| crystal | symmetry | case | method | remark | result | expt. |
|---|---|---|---|---|---|---|
| rhombohedral MnFeCo3Pt3 | R-3m | on the lattice of MnFeCo3Ni3 | GGA-PBEsol | - | average nearest-neighbor distance ⟨dNN⟩ 2.461 Å; average of the 12 shortest interatomic distances from the Pt site 2.469 Å | - |
| rhombohedral MgMn4S6 | R-3 | -2.4% biaxial strain in the (0001) plane | GGA-PBE | - | density of states within about 0.4 eV of the Fermi energy 0.575 states/eV per atom; spin polarization around the Fermi energy -0.52 %; largest local magnetic moment (spin contribution) 3.021 Bohr magnetons | - |
| tetragonal Al2PAs | P-4m2 | - | optB86b-vdW | - | volume per atom 21.9 A^3/atom | - |
| tetragonal YGaAl2N4 | P-42m | - | PBE0@PBE | - | theoretical direct band gap 4.444 eV | - |
| orthorhombic Pt3CdO6 | Cmmm | - | GGA-PBEsol | - | ΔHf -0.77 eV atom⁻¹ | - |
| tetragonal ZrTaC2 | P4/mmm | - | LDA | - | ΔHf -0.86 eV atom⁻¹ | - |
| tetragonal Ca2TiSiO6 | P4/mmm | -0.75% uniaxial strain along [001] | rigid-ion Morse (force field) | - | strain energy per atom 0.354 meV atom⁻¹; stress along the uniaxial loading direction (positive for tension) -1.452 GPa | - |
| monoclinic Mn2IrCo | C2/m | - | r²SCAN | not the ground state | net spin moment 1.76 μB per atom | - |
| rhombohedral YCo3 | R-3m | -2.4% biaxial strain in the (0001) plane | PET-OMat-S (machine-learned potential) | - | volume per atom 14.0 A^3/atom | unstrained YCo3 (R-3m): volume 14.79 Å³/atom (diffraction) |
| hexagonal CoRu | P6_3/mmc | - | MACE-MPA-0 (machine-learned potential) | - | Hill shear modulus 127.7 GPa; Hill-averaged Young's modulus 327.3 GPa; elastic constant C11 450.0 GPa; elastic constant C12 192.8 GPa; elastic constant C13 134.6 GPa; elastic constant C33 430.1 GPa | - |
| zinc-blende CdS | F-43m | -1% uniaxial strain along [001] | GW (G0W0 from PBE) | - | theoretical direct band gap 1.904 eV | unstrained CdS (zincblende, F-43m): band gap 2.53 eV |
| rhombohedral Hf2Ti2VN5 | R-3m | - | LAK | - | density of states within about 0.2 eV of the Fermi energy 0.459 states/eV per atom | - |
| trigonal HfTa5N6 | P-31m | on the lattice of Ta5MoN6 | LDA | - | density of states within about 0.4 eV of the Fermi energy 0.283 states/eV per atom | - |
| rhombohedral Cr3TiN | R-3m | - | GGA-PBE | - | net spin moment 0.00 μB per atom | - |
| orthorhombic magnesium germanium diarsenide (MgGeAs2) | Pna2_1 | - | HSE06@PBE | - | theoretical E_gap 1.51 eV | - |
| orthorhombic Fe9PtPd2 | Cmmm | - | EAM (force field) | without LO-TO splitting | top zone-centre optical mode 254 cm^-1 | - |
| trigonal Ti3Mo3C4Si2 | P3m1 | +1.6% biaxial strain in the (0001) plane, other dimensions held | GGA-PBEsol | - | density of states within about 0.4 eV of the Fermi energy 0.511 states/eV per atom; strain energy per atom 8.327 meV atom⁻¹; average in-plane normal stress (+ tensile, − compressive) 7.604 GPa | - |
| layered lithium niobite | - | - | GGA-PBE | - | theoretical E_gap 1.63 eV | - |
| WZ aluminium arsenide | - | -2% biaxial strain in the (10-10) plane | GGA-PBE | - | theoretical E_gap 1.48 eV | unstrained AlAs (zinc blende, F-43m): band gap 2.15 eV (300 K, indirect) |
| monoclinic Ga3AlN4 | Pm | at 10 GPa | GGA-PBEsol | - | electron effective mass m* 0.23 m_e | - |
| monoclinic CoNi3Si8 | C2/m | +3.6% shear strain between [010] and [100] | GFN1-xTB (tight binding) | - | strain energy per atom -6.382 meV atom⁻¹; shear stress τ 0.338 GPa | - |
| rocksalt argentous fluoride | Fm-3m | - | GGA-PBE | - | volume per atom 15.8 A^3/atom | volume 14.89 Å³/atom (diffraction) |
| hexagonal silicon(IV) oxide (SiO2) | P6_222 | - | MACE-MPA-0 (machine-learned potential) | - | volume per atom 14.0 A^3/atom | volume 13.23 Å³/atom (diffraction) |
| monoclinic B5NP4 | Cm | -3% uniaxial strain along [010] | GGA-PBEsol | - | cell length a 10.21 Å; lattice constant b 2.993 Å; c 7.564 Å; density 3.159 g/cm^3; average nearest-neighbor distance ⟨dNN⟩ 1.796 Å; shortest P–neighbor distance in the first coordination shell 1.891 Å | - |